DFT results

crystal, symmetry, system, observed, theory, remark, result
Hf1 S2 Se4 Sn2, P3m1, -, -, r2SCAN+rVV10, -, effective mass of electrons 0.43 m_e
LiBaSrCuO4, Pmmm, -, -, HSE, -, ρ 5.285 g/cc; average nearest-neighbor distance 2.096 Å; a-axis length 3.573 Å; b lattice parameter 5.567 Å; unit-cell parameter c 5.678 Å; average distance from Sr to its 8 nearest neighbors 2.637 Å
C1 Fe2 Ga1, C2/m, -, -, LDA, not the ground state, average DOS within approximately ±0.2 eV of the Fermi level 0.872 states/eV per atom; mean Fermi velocity ⟨v_F⟩ 1.577 10⁵ m/s; near-E_F spin polarization -38.64 %; highest spin magnetic moment among all atomic sites 0.914 μ_B
Cd1 Mn4 Nb1, F-43m, -, -, GGA-PBEsol, -, bulk modulus 220 GPa
indium sulphide, Imm2, uniaxial strain ε = +2% along [100], -, r²SCAN, -, longest S bond length in the first coordination shell 2.526 Å; ⟨ε_⊥⟩ -0.554 %
wurtzite gallium(III) arsenide, P6_3mc, -1.5% biaxial strain parallel to (11-20), unstrained GaAs (F-43m): volume 22.59 Å³/atom (diffraction), HSE, -, mean atomic volume 22.4 Å³/atom
ordered PbGe0.75Sn0.25, P3m1, -, -, LDA, -, bulk modulus 44 GPa
Ge1 Mo1 Si3 V1, Cm, +1.5% biaxial strain parallel to (100), -, r²SCAN, -, a-axis length 8.470 Å; b lattice parameter 3.248 Å; unit-cell parameter c 6.487 Å; ρ 6.112 g/cc; average nearest-neighbor distance 2.580 Å; shortest V nearest-neighbour distance 2.594 Å
Ga1 Li2 Mg1, Fm-3m, -, -, HSE, -, average DOS within approximately ±0.2 eV of the Fermi level 0.258 states/eV per atom; mean Fermi velocity ⟨v_F⟩ 11.14 10⁵ m/s; Hill shear modulus 24.38 GPa; VRH-averaged elastic modulus E 59.11 GPa; elastic modulus C11 45.60 GPa; elastic modulus C12 28.55 GPa
Hg3 Mg1 Se3 Te1, Cm, -, -, r²SCAN, -, mean atomic volume 30.2 Å³/atom
HfZrPtTe6, P3m1, -, -, rVV10, -, mean atomic volume 30.0 Å³/atom
Hf1 Nb2, P-62m, -, -, GAM, -, average DOS within approximately ±0.2 eV of the Fermi level 1.532 states/eV per atom
Ag3 Al1 Ga2 Li3 Sc3, Imm2, -, -, r²SCAN, -, ΔH_f -0.39 eV atom⁻¹
I6 K2 Lu1 Tl1, R3, -, -, r2SCAN+D3(BJ)-ATM, -, hole effective mass m_h* harmonically averaged over directions 1.377 m_e
MgSiF6, Fm-3m, -, -, r2SCAN+D4, without LO-TO splitting, ω_max(Γ) 745 1/cm
As1 B5 N3 P1, Imm2, "under biaxial strain of +4.5% in the (100) plane, other dimensions fixed", -, mBEEF, -, computed lowest direct bandgap 0.719 eV